Crystal & Symmetry & System & Functional & Remark & Volume per atom [Å^3/atom] & expt. \\
\hline
Cs3RbAu2As2 & Pm & - & DFT-PBEsol & - & 34 & - \\
CrInO₂ & R3̄m & - & r2SCAN+rVV10 & - & 13 & - \\
chalcopyrite AlAgS₂ & I4̄2d & P = 0.5 GPa & DFT-PBEsol & - & 21 & AlAgS2 (I-42d) at ambient pressure: volume 20.80 Å³/atom (diffraction) \\
ZnMgLi₂H₆ & R3 & - & r2SCAN+D3(BJ) & - & 9 & - \\
SnZn4SSe4 & R3m & - & DFT-HSE06 & - & 25 & - \\
AlB2-type HfB2 & P6/mmm & - & DFT-r2SCAN & - & 10 & volume 9.90 Å³/atom (diffraction) \\
MoWRh4Cu2 & Cmmm & - & DFT-HSE06 & - & 13 & - \\
fcc Cu & - & (110) plane strained biaxially by +1% & DFT-r2SCAN & - & 12 & unstrained Cu (Fm-3m): volume 11.83 Å³/atom (diffraction) \\
GaBPSb & I2₁2₁2₁ & - & B3PW91 & - & 19 & - \\
In₅CoLa & P4/mmm & - & DFT-HSE06 & - & 23 & - \\
ZnLiP & F4̄3m & - & DFT-PBEsol & - & 15 & volume 16.08 Å³/atom (diffraction) \\
Ba3CaP4As4 & Cm & - & MACE-MPA-0 (machine-learned potential) & doubtful: it relaxed to a cell whose proportions differ from the given one's by over 8% & 27 & - \\
Ti₂CaSrO₆ & Imm2 & - & PET-OMAD-S (machine-learned potential) & - & 11 & - \\
In₄Pt₄CdMg₃ & P4̄3m & - & DFT-PBEsol & - & 21 & - \\
ordered Si₀.₄Ge₀.₆ & R3̄m & - & DFT-r2SCAN & - & 22 & - \\
Na₂KSb & Fm3̄m & - & DFT-PBEsol & - & 28 & - \\
alpha-WCl₆ & - & - & DFT (LDA) & - & 22 & volume 25.50 Å³/atom (diffraction) \\
In₄SbPBi₂ & I4̄ & (001) plane strained biaxially by +3% & r2SCAN+rVV10 & - & 34 & - \\
Cd₂Zn₂SeS₃ & P1 & - & r2SCAN+rVV10 & - & 22 & - \\
Zn₂GeO₄ & Imma & - & DFT-PBEsol & - & 11 & Zn2GeO4 (R-3): volume 13.41 Å³/atom (diffraction) \\
AlAg₂AsS₄ & P1 & (001) plane strained biaxially by +0.8% & PET-MAD-S 1.6 (machine-learned potential) & - & 22 & - \\
NiZrP & P6₃/mmc & - & DFT-r2SCAN & - & 15 & - \\
Cu₄CdCaO₆ & Pmm2 & - & DFT-PBEsol & - & 12 & - \\
AuSr₂N & R3m & - & PET-MAD-S 1.6 (machine-learned potential) & - & 24 & AuSr2N (Cmcm): volume 23.61 Å³/atom (diffraction) \\
Al₅PAs₃Sb & Imm2 & - & PET-OMAD-S (machine-learned potential) & - & 23 & - \\
GaMnInF₆ & P312 & (0001) plane strained biaxially by +3% & AM05 & - & 17 & - \\
SnCdAg₂Se₄ & I4̄2m & - & HISS & - & 28 & - \\
Mg2YAg & F-43m & - & DFT-r2SCAN & - & 22 & - \\
Y3AlC & Pm-3m & - & SevenNet-l3i5 (machine-learned potential) & - & 23 & - \\
Sb4S5 & P21 & at 2 GPa & MACE-MPA-0+D3(BJ) (machine-learned potential) & doubtful: it relaxed to a cell whose proportions differ from the given one's by over 8% & 24 & - \\
MnYF₆ & Fm3̄m & - & PET-OMat-S (machine-learned potential) & - & 18 & - \\
NaLiTeO4 & I-4 & +1.6% uniaxial strain along [110] & DFT-HSE06 & - & 17 & - \\